At the DFT (r2SCAN) level, Li₂GeO₃ in P2₁2₁2₁, no. 19 (remark: doubtful) shows an orientationally averaged effective hole mass (harmonic average) of 6.519 mₑ.

At the DFT (r2SCAN) level, Ca₂Hg₂SiGe in P6̄m2, no. 187 shows a cell volume per atom of 24.0 Å³/atom.

According to DFT (PBEsol), LiTiCu₄ in F4̄3m, no. 216 (in the LiZrCu₄ lattice) has a calculated energy band gap of 0.00 eV.

At the r2SCAN+SOC level, L10 FePt (P = 3 GPa) shows a net magnetization of 1.76 Bohr magnetons per atom. Measurements on FePt (P4/mmm) at ambient pressure find a net moment of 1.7 μB/atom.